First-principles data

| Formula | Symmetry | System | Theory | Cell volume per atom [Å³/atom] | observed |
|---|---|---|---|---|---|
| MoMgN2 | P6_3/mmc | at 3 GPa | TM | 10 | MoMgN2 (P63/mmc) at ambient pressure: volume 9.68 Å³/atom (298 K, diffraction) |